trigonal arsenic trioxide (As₂O₃) (P31c, trigonal), under 2.5 GPa
functional: hybrid DFT (HSE06)
computed bandgap: 3.87 eV
expt.: As2O3 (phase not stated) at ambient pressure: band gap = 4.0 eV (approximate value)

tetragonal Mg₂Sc₂Ni (I4/mmm, tetragonal), biaxial ε_∥ = -1%, (001) plane
functional: MACE-MPA-0 (machine-learned potential)
lowest zone-centre optic mode frequency (negative when imaginary): 96.91 cm-1

NbGaBr6 (R-3)
functional: DFT (r2SCAN)
remark: without LO-TO splitting
highest Γ-point phonon frequency: 210 cm-1

monoclinic nitrosyl chloride (NOCl) (P2₁/c, monoclinic), under 6 GPa
functional: DFT (LDA)
volume: 13.3 Å3/atom

orthorhombic titanium monoboride (TiB) (Pnma, orthorhombic)
functional: PET-OMat-S (machine-learned potential)
volume: 10.7 Å3/atom
expt.: volume = 10.67 Å³/atom (diffraction)

Sr2ZrTiN4 (P4mm), on the lattice of Ba2ZrTiN4
functional: DFT (PBEsol)
remark: doubtful: two programs disagree under PBEsol
average high-frequency dielectric constant: 7.773
zero-frequency electronic refractive index (directional average): 2.788

Zn2InPN4 (I-4)
functional: TASK
electron band mass: 0.27 mₑ

stannite Cu₂HgGeS₄, under uniaxial strain of -0.75% in the [110] direction
functional: DFT (PBEsol)
volume: 19.4 Å3/atom
expt.: unstrained Cu2HgGeS4 (I-42m): volume = 19.84 Å³/atom (diffraction)

tetragonal BeHgSn₂As₄ (I4̄2m, tetragonal)
functional: DFT (PBEsol)
lowest zone-centre optic mode frequency (negative when imaginary): 43.00 cm-1

tetragonal Li₂CdSnS₄ (I4̄2m, tetragonal), biaxial ε_∥ = +1.5%, (001) plane
functional: DFT (PBEsol)
remark: without LO-TO splitting
highest Γ-point phonon frequency: 384 cm-1

orthorhombic Sc₂S₂Te (Immm, orthorhombic), biaxial ε_∥ = +3%, (100) plane
functional: DFT (r2SCAN)
longest S bond length in the first coordination shell: 2.651 angstrom
(100) out-of-plane strain: -1.492 %

rhombohedral CuPtF₆ (R3̄, rhombohedral)
functional: PET-OMat-S (machine-learned potential)
remark: without LO-TO splitting
highest Γ-point phonon frequency: 532 cm-1